How well do first-principles methods describe TbNiAl2 (Cmcm)?

Net moment. Calculations give 1.584 μB/atom with HSE06, 1.563 μB/atom with r2SCAN, 1.548 μB/atom with PBEsol and 1.554 μB/atom with PBEsol+U+SOC. Experiment gives 1.75 μB (saturation moment per atom, MgCuAl2 type, polycrystal, 2 K, in 90 kOe field, magnetization) and 1.755 μB (saturation moment per atom, polycrystal, 2 K, isothermal magnetization).